When Co₂RuSi [Fm3̄m, #225] (in the Co₂FeSi lattice) is calculated with DFT-LDA, the magnetization M is 0.65 μB per atom.
We ran PET-OMat-S (machine-learned potential) on Pb₂MoO₅ [C2/m, #12] (-2% uniaxial deformation along [010]) and found that its volume is 18.3 Å³ per atom. As measured, unstrained Pb2MoO5 (C2/m) has a volume of 16.98 Å³/atom (diffraction).
When Ga₅AlP₄As₂ [P3m1, #156] is calculated with GFN1-xTB (tight binding) (remark: without LO-TO splitting), the highest Γ-point phonon frequency is 385 cm⁻¹.
When BaSrHf2O6 [P4/mmm] is calculated with DFT (PBEsol), the electron effective mass m* is 0.47 mₑ.
When VNBr [Cmmm, #65] is calculated with PET-OMat-S (machine-learned potential), the K_0 is 108 GPa.
When CdZn3 [Pmm2] is calculated with revTPSS, the average DOS within approximately ±0.2 eV of the Fermi level is 0.267 states/eV per atom and the Fermi-surface average of v_F is 11.09 10⁵ m/s.
When InF₃ [R3̄c, #167] (at 4 GPa) is calculated with DFT (r2SCAN), the length of lattice vector a is 4.964 Å, the c-axis lattice parameter is 14.77 Å, the density ρ is 5.430 g/cm^3, the nearest-neighbor distance averaged over all atoms is 2.070 Å, the minimum first-shell coordination distance d_min of F is 2.070 Å and the longest F bond length in the first coordination shell is 2.070 Å. Experiment gives InF3 (VF3 type, R-3c) at ambient pressure a = 5.419, c = 14.43 Å. Experiment gives InF3 (hexagonal, R-3c) at ambient pressure a density of 4.39 g/cm³ (298 K).
When SnSiC₂ [P4̄m2, #115] (in the GeSiC₂ lattice) is calculated with DFT (PBEsol), the electron effective mass m* is 0.28 mₑ.
We ran DFT-LDA on MgSnO2 [P4/nmm] and found that its enthalpy of formation is -1.89 eV/atom.
We ran DFT (PBEsol) on rock-salt LiCl [Fm-3m] (-1% biaxial strain in the (001) plane) (remark: doubtful) and found that its orientationally averaged effective hole mass (harmonic average) is 1.077 mₑ.
When Mg₂Cd₃S₄Te [I4̄m2, #119] is calculated with PET-OMat-S (machine-learned potential), the volume is 26.7 Å³ per atom.
We ran DFT (PBEsol) on MgCd₄ZnS₆ [P3m1, #156] and found that its single-crystal elastic constant C13 is 45.89 GPa, its single-crystal elastic constant C33 is 104.7 GPa, its single-crystal elastic constant C44 is 16.09 GPa, its ν (Hill average) is 0.365, its speed of sound (longitudinal, polycrystalline) is 4.501 km/s and its speed of sound (shear waves, polycrystal) is 2.076 km/s.